[DFT-r2SCAN] Co1 Si3 Ta8 in P422: electronic DOS in a window of about ±0.4 eV centered on the Fermi energy = 0.612 states/eV per atom, ω_max(Γ) of the simulation cell = 440.2 cm⁻¹, ΔH_mix relative to Ta2Si (I4/mcm) and Ta2Co (I4/mcm) = -31.34 meV/atom
[rev-vdW-DF2] As1 La2 Sb1 in R-3m: electronic DOS in a window of about ±0.4 eV centered on the Fermi energy = 0.202 states/eV per atom
[DFT (LDA)] B5AlP4As2 in P3m1: electronic DOS in a window of about ±0.4 eV centered on the Fermi energy = 0.079 states/eV per atom
[DFT-r2SCAN] L12 MnPt3 in Pm-3m: electronic DOS in a window of about ±0.4 eV centered on the Fermi energy = 0.658 states/eV per atom, spin polarisation of the electronic states near the Fermi level = 13.64 %, largest local magnetic moment (spin contribution) = 4.122 μ_B [measured: ordered moment 3.6 μB (Cu3Au type, for Mn, 77 K, atomically ordered)]
[DFT-PBEsol] Al9 Hf1 Nb1 W1 in Fmm2: electronic DOS in a window of about ±0.4 eV centered on the Fermi energy = 0.226 states/eV per atom, Hill shear modulus = 104.5 GPa, E_VRH = 248.4 GPa, ν (Hill average) = 0.188, longitudinal acoustic velocity (polycrystalline average) = 6.646 km/s, polycrystalline transverse sound velocity = 4.118 km/s
[r²SCAN+SOC] Ag2 La1 Si2 in Fmmm: electronic DOS in a window of about ±0.4 eV centered on the Fermi energy = 0.242 states/eV per atom
[LAK] Nb3 Rh1 in Pm-3n: electronic DOS in a window of about ±0.4 eV centered on the Fermi energy = 0.780 states/eV per atom
[HSEsol] La4 Pd3 Pt3 Y2 in I4/mmm: electronic DOS in a window of about ±0.4 eV centered on the Fermi energy = 0.597 states/eV per atom
[optB88-vdW] Al1 Mo1 Nb1 Ti1 in P4mm: electronic DOS in a window of about ±0.4 eV centered on the Fermi energy = 0.569 states/eV per atom
[DFT-PBEsol] F6 Ti1 Zr1 in Fm-3m (remark: not the ground state): electronic DOS in a window of about ±0.4 eV centered on the Fermi energy = 0.441 states/eV per atom, spin polarisation of the electronic states near the Fermi level = 87.88 %, largest local magnetic moment (spin contribution) = 1.186 μ_B
[r²SCAN+SOC] Mg2ZrIn5 in C222: electronic DOS in a window of about ±0.4 eV centered on the Fermi energy = 0.444 states/eV per atom
[r²SCAN+SOC] Co2 Cu3 Ni1 Sn6 in R-3, at a pressure of 16 GPa: electronic DOS in a window of about ±0.4 eV centered on the Fermi energy = 0.456 states/eV per atom
[mBEEF] Mg3 Pd3 Zn2 in Immm: electronic DOS in a window of about ±0.4 eV centered on the Fermi energy = 0.244 states/eV per atom
[DFT-PBEsol] Cr1 Ge1 Zr1 in I4/mmm: electronic DOS in a window of about ±0.4 eV centered on the Fermi energy = 0.770 states/eV per atom, ω_max(Γ) of the simulation cell = 316.8 cm⁻¹
[DFT-HSE06] Ga1 Se2 Y3 in C2/m: electronic DOS in a window of about ±0.4 eV centered on the Fermi energy = 0.193 states/eV per atom
[DFT-r2SCAN] hcp cobalt: electronic DOS in a window of about ±0.4 eV centered on the Fermi energy = 0.832 states/eV per atom, spin polarisation of the electronic states near the Fermi level = -69.29 %, largest local magnetic moment (spin contribution) = 1.827 μ_B [measured: ordered moment 1.71 μB (powder, for Co)]